Mo6 Na1 Se8 (R-3), at 4 GPa by GGA-PBEsol => ΔV/V_0 -6.023 %
indium nitride by CHGNet 0.3.0 (machine-learned potential) => compression modulus 94 GPa; vs experiment: bulk modulus = 125.5 GPa (powder, x-ray diffraction in a diamond-anvil cell)
Ca1 Cl1 F1 (P4/nmm), +0.75% biaxial strain in the (001) plane by optB88-vdW => effective mass of electrons 0.78 mₑ
In2Ga3AsN4 (P1), +2.4% uniaxial strain along [001] by GFN1-xTB (tight binding) => cell volume per atom 16.0 Å³/atom
Ag2 Au1 Sn1 (Pmm2), on the lattice of Ag2CuSn by PW91 => DOS near E_F (about ±0.2 eV) 0.252 states/eV per atom
barium orthoplumbate (I4/mmm), on the lattice of Ba2HfO4 by GGA-PBEsol => total (electronic + ionic) dielectric constant 20.2
Al1 In1 N3 Sc1 (P3m1) by PET-OMat-S (machine-learned potential) => cell volume per atom 13.7 Å³/atom
cesium strontium chloride (P1), +0.75% shear strain between [100] and [010] by PET-OMat-S (machine-learned potential) (remark: doubtful) => strain-induced change in total energy 0.039 meV atom⁻¹, shearing stress (τ) 0.046 GPa